PdAu3 (space group Pm-3m), keeping the NiAu3 lattice
functional: DFT (PBEsol)
bulk modulus: 249 GPa

VTiSi2 (space group Pmmm)
functional: PET-OMat-S (machine-learned potential)
bulk modulus: 147 GPa

BaNbPO2 (space group P4/mmm)
functional: MACE-MPA-0 (machine-learned potential)
bulk modulus: 112 GPa

CaCu2GeSe4 (space group I-4)
functional: MACE-MPA-0 (machine-learned potential)
bulk modulus: 48 GPa

Mg3CdS3Se (space group Amm2)
functional: DFT (PBE)
bulk modulus: 52 GPa

cubic RbPbI3
functional: DFT (PBEsol)
bulk modulus: 17 GPa

LiBi (space group P4/mmm)
functional: vdW-DF
bulk modulus: 31 GPa

CoPtNi2 (space group P2/m)
functional: EAM (force field)
bulk modulus: 201 GPa

In3NPAs (space group P3m1)
functional: SevenNet-l3i5 (machine-learned potential)
bulk modulus: 62 GPa

InGaAl2Sb4 (space group Cm)
functional: PET-MAD-S 1.6 (machine-learned potential)
bulk modulus: 47 GPa

InGa2P3 (space group I-4m2), keeping the InGa2As3 lattice
functional: DFT (PBEsol)
bulk modulus: 43 GPa

Cu2S (space group Cmcm)
functional: PBEsol+U
bulk modulus: 53 GPa

Ta2NbP3 (space group P-6)
functional: PET-OMat-S (machine-learned potential)
bulk modulus: 155 GPa

CuAu-ordered CuInTe2, pressurized to 2 GPa
functional: PET-MAD-S 1.6 (machine-learned potential)
bulk modulus: 57 GPa
experimental value: CuInTe2 (I-42d) at ambient pressure: bulk modulus = 45.4 GPa

ordered Si0.5Sn0.25Ge0.25 (space group P-4m2)
functional: DFT (r2SCAN)
bulk modulus: 72 GPa

ordered Sc0.25Al0.75N (space group Pm-3m)
functional: PET-OMat-S (machine-learned potential)
bulk modulus: 221 GPa